DFT results

Li2PdAl (space group F-43m) was studied in PBEsol, where its average volume per atom equals 13.7 Å³ per atom. Measurements on it find a volume of 13.72 Å³/atom (diffraction).
Bi2S3 (space group R-3m) (+2% uniaxial strain along [11-20]) was studied in CHGNet 0.3.0+D3(BJ) (machine-learned potential), where its average volume per atom equals 25.2 Å³ per atom. In the lab, unstrained Bi2S3 (Pnma) shows a volume of 24.91 Å³/atom (diffraction).
rutile ZnF2 (space group P42/mnm) (at 2.5 GPa) was studied in PBEsol, where its average volume per atom equals 11.4 Å³ per atom. Experiment gives ZnF2 (P42/mnm) at ambient pressure a volume of 11.56 Å³/atom (diffraction).
CoCr2O4 (space group F-43m) was studied in PBE, where its average volume per atom equals 10.5 Å³ per atom. Experimentally, CoCr2O4 (Fd-3m) has a volume of 10.34 Å³/atom (diffraction).